crystal  symmetry  system  theory  remark  result  experiment
rhombohedral AlGa2In2As5  R3m, rhombohedral  [1-100] axis strained uniaxially by +2%  PBE  -  strain energy E_s 2.598 meV atom⁻¹; longitudinal stress in uniaxial tension (+) or compression (−) 1.647 GPa  -
BSb  -  sheet  LDA  -  E_vac − E_VBM 4.70 eV  -
tetragonal PtRh  P4/mmm, tetragonal  +1.6% equibiaxial strain in (110)  PBEsol+SOC  -  density of states N(E) averaged over approximately E_F ± 0.2 eV 1.622 states/eV per atom  -
trigonal CuAgCl2  P3m1, trigonal  pressure: 4 GPa  GFN1-xTB (tight binding)  without LO-TO splitting  highest phonon wavenumber at q = 0 (without LO–TO splitting) 296 cm⁻¹  -
tetragonal TiZrPb2O6  I4mm, tetragonal  +0.75% equibiaxial strain in (001)  GLLB-SC  -  calculated E_g (direct) 4.238 eV  -
tetragonal AlGaNi2  P4/mmm, tetragonal  +2% equibiaxial strain in (110)  RPBE  -  average volume per atom 12.7 Å³/atom  -
Rb2PtF6  P-3m1  +0.75% shear strain between [11-20] and [1-100]  PBE  -  static ε_r 7.5  -
tetragonal Fe2Sr3O5Br2  I4/mmm, tetragonal  +0.5% equibiaxial strain in (001)  PBE+D3(BJ)  not the ground state  a-axis length 3.937 Å; unit cell dimension c 25.43 Å; density ρ 5.177 g/cm^3; mean NN distance 2.308 Å; shortest center-to-vertex distance in the Sr coordination polyhedron 2.534 Å; longest Sr bond length in the first coordination shell 2.867 Å  unstrained Fe2Sr3O5Br2 (I4/mmm): a = 3.955, c = 25.415 Å (diffraction)
monoclinic SnHfO4  P2_1/m, monoclinic  +0.5% equibiaxial strain in (010)  PBEsol  -  a-axis length 5.464 Å; unit cell dimension b 3.432 Å; unit cell dimension c 7.566 Å; density ρ 8.620 g/cm^3; mean NN distance 2.038 Å; shortest center-to-vertex distance in the Hf coordination polyhedron 2.011 Å  -
Pb2HfTiO6  Pmm2  -1% biaxial strain in the (100) plane  SevenNet-0+D3(BJ) (machine-learned potential)  -  strain energy E_s 1.940 meV atom⁻¹; ⟨σ_∥⟩ (tension positive) -2.359 GPa  -
orthorhombic ZrHf3O8  Pmm2, orthorhombic  -0.8% equibiaxial strain in (100)  PET-MAD-S 1.6 (machine-learned potential)  -  strain energy E_s 1.355 meV atom⁻¹; ⟨σ_∥⟩ (tension positive) -2.527 GPa  -
MoTe2  -  2D sheet, -0.75% in-plane uniaxial strain perpendicular to the shortest lattice vector  PBE  -  strain energy E_s 0.292 meV atom⁻¹; uniaxial stress (tension positive) -0.534 N/m  -
vacancy-ordered double perovskite SnCs2I6  -  -0.75% equibiaxial strain in (001)  PET-MAD-S 1.6 (machine-learned potential)  -  average volume per atom 44.6 Å³/atom  unstrained SnCs2I6 (Fm-3m): volume = 43.67 Å³/atom (293 K, diffraction)
InAlO3  R32  -  PBEsol  -  C33 293.6 GPa; C44 83.00 GPa; isotropic Poisson ratio (VRH) 0.305; longitudinal wave velocity of the polycrystalline aggregate 7.346 km s⁻¹; polycrystalline shear wave velocity 3.892 km s⁻¹; θ_D from the mean sound velocity 589.7 K  -
LiGeNbO5  Pnma  -1.5% uniaxial strain along [100]  PBE  -  calculated energy gap 3.48 eV  -
monoclinic Zn3HgS3Te  Cm, monoclinic  [001] axis strained uniaxially by -1.5%  PBEsol  doubtful: the gap is so narrow that the bands may be crossed or inverted  calculated energy gap 0.03 eV  -